Calculated properties

compound, space group, theory, average volume per atom [A^3/atom], measured
ordered BaZr0.5Ti0.5O3, "Fm-3m, no. 225", LAK, 14.1, -
Cr2 Nb1, "P6_3/mmc, no. 194", r2SCAN meta-GGA, 13.7, Cr2 Nb1 (Fd-3m): volume = 14.13 Å³/atom (diffraction)